Computed values

Gd6FeBi2 (P-62m) by DFT (r2SCAN) → volume per atom 29 Å^3/atom; vs lab value: volume = 28.26 Å³/atom (135 K, diffraction)
Rb2GeS3 (C2/m) by DFT (PBE) → volume per atom 32 Å^3/atom; vs lab value: volume = 30.40 Å³/atom (296 K, diffraction)